Computed values

Task: estimate the GGA-PBEsol result for Ge3Si3N8 (space group Cc) (+3% shear strain between [010] and [001]).
Answer: calculated smallest direct gap 3.361 eV

Q: What does LAK give for ScSbSe2Te (space group R3m)?
A: The calculated smallest direct gap is 1.289 eV.

Q: What does WC give for tantalum niobium oxide (TaNbO5) (space group Pmn2_1) (+3% axial strain in the [001] direction)?
A: The calculated smallest direct gap is 2.664 eV.

Task: estimate the HSE06@PBE result for alpha-HGaO2 (+1.5% axial strain in the [010] direction).
Answer: calculated smallest direct gap 5.242 eV
As measured, HGaO2 (α, Pnma) has an optical gap of 5.27 eV (direct allowed transition, sol-gel dip-coated film on quartz, UV-VIS absorption).

Q: What does PBE0@PBE give for ordered Ga0.5Al0.5P0.5As0.5 (space group Pmm2)?
A: The calculated smallest direct gap is 2.804 eV.

Task: estimate the HSE06@PBE result for WMoO6 (space group P4/nmm) (at 5 GPa).
Answer: calculated smallest direct gap 1.815 eV

Q: What does PBE+D3(BJ) give for ZrSSe (space group P3m1)?
A: The calculated smallest direct gap is 1.204 eV.

Task: estimate the HSE06@PBE result for InAlPAs (space group R3m) (+2% biaxial strain in the (0001) plane).
Answer: calculated smallest direct gap 1.460 eV

Task: estimate the HSE06@PBE result for rock salt AlN ((001) plane strained biaxially by -1%).
Answer: calculated smallest direct gap 6.909 eV
In experiments on AlN (F-43m), the smallest direct gap is 5.93 eV (film, spectroscopic ellipsometry).

Q: What does HSE06@PBE give for ordered Sn0.125Ge0.125Si0.75 (space group P-42m) (+0.75% axial strain in the [110] direction)?
A: The calculated smallest direct gap is 0.663 eV.

Task: estimate the HSE06@PBE result for HgIn2As2Br2 (space group C2) (shear strain of +2.25% between the [001] and [010] directions).
Answer: calculated smallest direct gap 1.968 eV

Q: What does DFT-LDA give for a 2D form of GeSe (ε_xx = +2.25%, other strain components zero, x ∥ shortest lattice vector)?
A: The calculated smallest direct gap is 0.942 eV.

Task: estimate the GGA-PBEsol result for Ga2AlAsSb2 (space group Imm2).
Answer: calculated smallest direct gap 0.519 eV

Q: What does GGA-PBEsol give for scandium yttrium indium oxide (Sc2YInO6) (space group R3) ((0001) in-plane biaxial strain of +1.5%, no out-of-plane cell relaxation)?
A: The calculated smallest direct gap is 3.436 eV.

Task: estimate the GW (G₀W₀@PBE) result for ordered Sc0.5In0.5N (space group P3m1).
Answer: calculated smallest direct gap 2.149 eV

Q: What does GGA-PBEsol give for ordered Hg0.25Zn0.75Se0.5Te0.5 (space group Pmm2) (+1% axial strain in the [100] direction)?
A: The calculated smallest direct gap is 0.303 eV.

Q: What does GGA-PBEsol give for magnesium titanium oxide (MgTiO3) (space group R-3) (constrained to the MgSnO3 lattice)?
A: The calculated smallest direct gap is 3.413 eV.
When unstrained MgTiO3 (R-3) is measured, the band gap is 3.7 eV (298 K).

Q: What does SCAN give for HfGe2SiO8 (space group C2/m)?
A: The calculated smallest direct gap is 3.022 eV.

Task: estimate the PBE0 result for MgGeN2 (space group P3m1) ((0001) plane strained biaxially by +3%).
Answer: calculated smallest direct gap 1.750 eV
When MgGeN2 (Pna21) is measured, the band gap is 4.28 eV (film, optical transmittance).

Task: estimate the GGA-PBE result for Li4SiO4 (space group Cmcm).
Answer: calculated smallest direct gap 5.495 eV

Q: What does HSE06@PBE give for barium lead hafnium oxide (BaPbHf2O6) (space group P4/mmm) ((001) in-plane biaxial strain of +1.6%, no out-of-plane cell relaxation) (remark: doubtful: the step to a band edge, which was taken from another method's bands, may not hold here)?
A: The calculated smallest direct gap is 4.931 eV.

Q: What does PBE0@PBE give for GeSiN2O (space group P21) (+1% biaxial strain in the (100) plane)?
A: The calculated smallest direct gap is 5.782 eV.

Q: What does DFT-LDA give for lanthanum lutetium oxide (LaLuO3) (space group Pnma)?
A: The calculated smallest direct gap is 4.107 eV.
As measured, it has an optical gap of 5.6 eV (at an unstated temperature, on a single crystal).

Q: What does HSE06@PBE give for calcium cadmium oxide (CaCdO2) (space group P4/mmm) ((001) plane strained biaxially by +1.2%)?
A: The calculated smallest direct gap is 2.527 eV.
Measurements on unstrained Cd0.5Ca0.5O (alloy, Fm-3m) find an optical gap of 2.83 eV.